Calculated properties

[PBE0@PBE] YNbO4 (No. 13): calculated band gap = 6.14 eV [measured: YNbO4 (C2/c): band gap = 4.1 eV (powder, absorption edge and luminescence excitation)]
[HSE06] SiSeS (No. 24): calculated band gap = 3.54 eV
[PBE+D3(BJ)] HfNb3S8 (No. 164), two-dimensional crystal, 1 layer: calculated band gap = 0.00 eV
[r2SCAN] Ca4Bi2O (I4/mmm), (100) surface, 9.4 Å film: calculated band gap = 0.38 eV
[PBEsol] Ru2PtCoAl2 (P4mm): calculated band gap = 0.00 eV
[HSE06] (001)-oriented alpha-PbF2 surface, 11.5 Å film: calculated band gap = 5.67 eV [measured: bulk PbF2 (cubic, Fm-3m): band gap = 5.0 eV]
[HSE06@PBE] corundum-type Ga2O3: calculated band gap = 3.96 eV [measured: band gap = 5.1 eV (α, corundum)]
[PBE] HfTiO4 (C2/m), (001) surface, 19.5 Å film: calculated band gap = 3.05 eV [measured: HfTiO4 (orthorhombic, Pbcn): optical gap = 3.42 eV (film, as deposited, indirect allowed transition, XPS Hf:Ti 0.48:0.52, optical absorption)]